First-principles data

compound; space group; case; method; remark; result; measured
HgPbTe2; #186; -; PET-OMAD-S (machine-learned potential); without LO-TO splitting; top zone-centre optical mode 137 cm^-1; -
MgZnGa2Al2O8; #44; -1.5% biaxial strain in the (001) plane, other dimensions held; mTASK; -; optical transition energy (median) 14.79 eV; -
AmOCl; P4/nmm; +2.25% uniaxial strain along [110], other dimensions held; mBEEF; -; largest atomic spin magnetic moment 6.145 Bohr magnetons; -
Mg5BeS3Se3; #156; -; r²SCAN; -; cell volume per atom 22.9 Å^3/atom; -
Zr3TiO8; #121; +1.6% biaxial strain in the (001) plane; GW (G₀W₀@r²SCAN); -; theoretical band-gap energy 5.17 eV; -
VHfS4; #82; -; HSE; -; theoretical band-gap energy 1.60 eV; -
Bi2WO6; #41; -; r²SCAN; -; "lattice parameter a 5.492 Å; b 16.61 Å; cell parameter along the c axis 5.509 Å; density 9.222 g/cm3; mean distance to the closest neighbouring atom 1.991 Å"; "Bi2WO6 (Aea2): a = 5.461 Å (nanostructure, powder XRD, on the paper's own axes); Bi2WO6 (Pca21): density = 9.5 g/cm³"
Pd6Se; #166; -1% uniaxial strain along [1-100]; GGA-PBEsol; doubtful: the average over energy may be far from the value at the Fermi level itself, and can even change the other way; DOS near E_F (about ±0.2 eV) 0.791 states/eV per atom; -
TaFeTe2; #156; spins 120° spiral; DFT-LDA; -; theoretical band-gap energy 0.00 eV; -
Pd2Co3In2; #12; -; MACE-MPA-0 (machine-learned potential); -; "G_Hill 33.07 GPa; Young's modulus (Voigt–Reuss–Hill average) 90.80 GPa; Poisson's ratio ν_H in the Hill approximation 0.373; longitudinal acoustic velocity (polycrystalline average) 4.085 km/s; v_t (polycrystal) 1.840 km/s; Debye temperature (elastic) 250.3 K"; -
CsHgGaF6; #149; -; GGA-PBEsol; -; formation energy -2.32 eV/atom; -
Zr5Cu3; #123; -; GGA-PBEsol; -; DOS near E_F (about ±0.2 eV) 0.790 states/eV per atom; -
C3H20N4O10; #42; at 4 GPa; HSE06+D3(BJ); -; theoretical direct band gap 7.183 eV; -
monoclinic BaBiO3; #12; at 6 GPa; HSE; -; cell volume per atom 15.7 Å^3/atom; BaBiO3 (C2/m) at ambient pressure: volume = 16.51 Å³/atom (diffraction)
Ti6PdSe2; #189; -; N12; -; formation energy -0.66 eV/atom; -
MgGa2SnN4; Pmm2; -; HSE; doubtful: the k-mesh, or the interpolation on it, may be too coarse; "spectral reflectance at 589 nm 16.86 %; optical constant n at 589 nm 2.388; imaginary part of the refractive index at 589 nm 0.102"; -